Calculated properties

r²SCAN+rVV10 run on B2O6S [Ibam, #72], (001) surface plane finished: VBM depth below vacuum = 7.71 eV
r²SCAN+rVV10 run on Ge2K4PbSn [I-4, #82] finished: calculated band gap = 1.08 eV
r²SCAN run on LaPd5 [P6/mmm] finished: bulk modulus = 140 GPa
r²SCAN+rVV10 run on Ge7SbTe6 [R-3, #148] finished: enthalpy of formation = -0.03 eV per atom
HSE06 run on O4PaSm [I4_1/amd, #141] (remark: 4f levels left out) finished: calculated band gap = 4.43 eV
r²SCAN run on N5Sc6 [C2/m, #12] finished: crystal elongation from the Wulff construction = 1, flatness of the crystal's equilibrium form = 1, relative area of the most exposed facet family in the Wulff construction = 67 %, surface energy weighted by Wulff facet area fractions = 1.37 J/m2, nanoparticle formation energy (size 5 nm) = -1.842 eV per atom, particle sphericity from the Wulff construction = 0.81
r²SCAN run on SmZnAsO [R-3m] finished: average volume per atom = 18.2 Å3/atom
PBEsol run on Ag15N32P15SiZn [I-4, #82] finished: enthalpy of formation = -0.18 eV per atom
r²SCAN run on Ba2O12Re2W [P-1, #2] finished: bulk modulus = 20 GPa
r²SCAN run on Ca4O7W [P2_1, #4], (001) surface plane finished: r2SCAN molecular adsorption energy of H2 = -0.12 eV
HSE06 run on calcium thioaluminate [P-3m1, #164] finished: calculated band gap = 2.69 eV; vs lab value: CaAl2S4 (Fddd): band gap 4.83 eV (single crystal, 13 K, optical absorption)
HSE06 run on kesterite-type CZTSe finished: calculated E_g^dir = 0.78 eV, calculated band-gap energy (incl. SOC) = 0.70 eV; vs lab value: band gap 1.04 eV, band gap 0.98 eV (powder, diffuse reflectance)
a search for surface states (r²SCAN+rVV10) run on BeCdSe2 [Cc, #9] (remark: may differ on a face or cut of like energy) finished: calculated extent of unoccupied surface states into the band gap = 0.00 eV, calculated band gap narrowing due to occupied surface states = 0.00 eV, calculated energy range of the band gap covered by surface states = 0.00 eV
r²SCAN run on Ge3ScZr2 [Cmcm, #63] finished: ρ = 6.54 g/cc, energy above the lowest-energy combination of other phases = 5 meV/atom, cohesive energy per atom = 5.38 eV per atom, electronic DOS g(E_F) = 0.36 per eV per atom
r²SCAN run on Al13Pd7 [P3m1, #156] finished: enthalpy of formation = -0.69 eV per atom
r²SCAN+rVV10 run on RbLaGeSeS3 [P21] finished: average volume per atom = 28.1 Å3/atom